When In3Al3AsN4Sb in Cm is calculated with optB88-vdW (remark: doubtful: it includes the strain energy of another functional's geometry), the mixing energy relative to In3Al3As5Sb and In3Al3N5Sb in the Cm structure is 87.57 meV atom⁻¹.

We ran PBEsol on Sc2TeSe3 in P-4m2 and found that its lowest zone-center optical phonon frequency (negative if imaginary) is 69.64 1/cm.

When NaLiZrSe3 in C2/m (+1.6% biaxial strain in the (001) plane, other dimensions held) is calculated with DD-RSH-CAM, the calculated VBM–CBM gap is 2.38 eV.

We ran r2SCAN+D3(BJ) on 1T-titanium(IV) selenide and found that its calculated VBM–CBM gap is 0.00 eV. Experiment gives TiSe2 (P-3m1) a band gap of 0.08 eV (1T, normal state (1x1x1), 300 K, ARPES).

We ran PBEsol on Mg2Cd2HgSeTe4 in Cm and found that its average volume per atom is 32.6 Å³/atom.

When MnNi2Al3 in P4/mmm is calculated with HSE06 (remark: doubtful), the average volume per atom is 12.8 Å³/atom.

When Cs2Al2P2S in C2/m (-1% biaxial strain in the (001) plane) is calculated with HSE06, the calculated VBM–CBM gap is 2.58 eV.

When PtAu in Pmma is calculated with PET-OMAD-S (machine-learned potential), the average volume per atom is 16.0 Å³/atom.

We ran HSE06 on rutile vanadium(IV) oxide in P42/mnm and found that its average volume per atom is 9.7 Å³/atom. Measurements on it find a volume of 9.77 Å³/atom (diffraction).

We ran r2SCAN on Cs2PtCl2Br2 in Pmm2 (biaxially strained by -3% in the (001) plane, cell otherwise fixed) and found that its ε(0) is 4.5.

When Pb2CdS3 in Immm is calculated with r2SCAN (remark: doubtful), the electron band mass is 0.21 m_0.

We ran HSE06 on SbNO in I212121 and found that its calculated VBM–CBM gap is 2.55 eV.

When HfTi2S6 in P-31m ((0001)-plane biaxial strain: -1%) is calculated with rVV10 (remark: without LO-TO splitting), the top zone-centre optical mode is 337 1/cm.

When TiZr2S6 in C2/m is calculated with r2SCAN+D3(BJ), the formation energy from the elements is -1.77 eV per atom.

We ran PBEsol on InAl2P3 in I-4m2 ((001)-plane biaxial strain: +2%) and found that its calculated VBM–CBM gap is 1.47 eV.

We ran r2SCAN on BaCu2S2 in I41/amd and found that its lowest zone-center optical phonon frequency (negative if imaginary) is 31.49 1/cm, its direction-averaged optical dielectric constant is 5.364 and its direction-averaged n(0) is 2.316.